Simulation summary

1. Tl₂O, nanosheet: PBEsol calculated largest energy gap near the Fermi level 0.756 eV, calculated energy gap between occupied and unoccupied states 0.756 eV
2. Ga2CS [P3m1], neutral Ga vacancy (3-fold site), under +2% of biaxial strain in the (0001) plane (on the ordered crystal's own axes), 36-atom cell: HSE06+D3(BJ) (remark: doubtful) calculated largest energy gap near the Fermi level 1.262 eV, net spin magnetic moment per cell 1 Bohr magnetons
3. ordered Ge₀.₂Si₀.₈ [C2]: PBE0@PBE calculated largest energy gap near the Fermi level 1.715 eV, calculated energy gap between occupied and unoccupied states 1.715 eV; vs observed: Ge0.2Si0.8 (alloy, amorphous): optical gap 1.62 eV (film, hydrogenated (a-Si1-xGex:H), glow discharge)
4. ordered InTe₀.₁₂₅Se₀.₁₂₅S₀.₇₅ [Cm], Se_S× (site 4 of 4), 32-atom host supercell: PBE calculated largest energy gap near the Fermi level 1.190 eV, calculated energy gap between occupied and unoccupied states 1.190 eV
5. PbGe₂SiO₈ [C2]: PBE+D3 (remark: doubtful) calculated largest energy gap near the Fermi level 1.794 eV
6. w-BN [P63mc], O substituting for N, 1 in 18: r²SCAN+D3(BJ) calculated largest energy gap near the Fermi level 5.622 eV, calculated energy gap between occupied and unoccupied states 0.000 eV; vs observed: undoped BN (hexagonal, P63/mmc): band gap 6.5 eV (approximate)
7. ordered TiPtSi₀.₅Ge₀.₅ [P4̄m2]: r2SCAN calculated largest energy gap near the Fermi level 1.072 eV, calculated energy gap between occupied and unoccupied states 1.072 eV
8. SnCs₂I₆ [Fm3̄m]: HSE06 calculated largest energy gap near the Fermi level 2.254 eV, calculated energy gap between occupied and unoccupied states 0.994 eV
9. ordered W₀.₂₅Mo₀.₇₅S₀.₂₅Se₁.₇₅ [P3m1], I_Se (site 1 of 7), 1-in-21 replacement: PBE+D3(BJ) calculated largest energy gap near the Fermi level 0.388 eV, calculated energy gap between occupied and unoccupied states 0.000 eV
10. NaBiS2 [R-3m], As substituting for S, 1 in 14: mBJ calculated largest energy gap near the Fermi level 1.842 eV, calculated energy gap between occupied and unoccupied states 0.000 eV; vs observed: NaBiS2 (alloy, Fm-3m): band gap 1.4 eV (nanostructure, optical absorption)
11. AlGaInAs₃ [Cm]: HSEsol calculated largest energy gap near the Fermi level 1.463 eV, calculated energy gap between occupied and unoccupied states 1.463 eV
12. ordered Sn₀.₅Ge₀.₂₅Si₀.₂₅O₂ [Pm], Sn_Ge×, 48-atom host supercell: HSE06@PBE calculated largest energy gap near the Fermi level 3.542 eV, calculated energy gap between occupied and unoccupied states 3.542 eV
13. wurtzite ZnTe [P6₃mc], Teᵢ×, 36-atom host supercell: HSE06@PBE calculated largest energy gap near the Fermi level 1.901 eV, calculated energy gap between occupied and unoccupied states 1.901 eV; vs observed: ZnTe (P63mc): band gap 2.3 eV (nanostructure, micro-photoluminescence of single nanowires at room temperature)
14. YSc2GaN4 [R3m], neutral Sc-on-Y antisite, 32-atom cell: PBEsol calculated largest energy gap near the Fermi level 0.503 eV, calculated energy gap between occupied and unoccupied states 0.503 eV
15. LiLaTi2O6 [Pmm2], Hf substituting for Ti, 1 in 8: HSE06+D3(BJ) calculated largest energy gap near the Fermi level 3.822 eV, calculated energy gap between occupied and unoccupied states 3.822 eV
16. NaCdP [P63mc]: r2SCAN calculated largest energy gap near the Fermi level 0.534 eV, calculated energy gap between occupied and unoccupied states 0.534 eV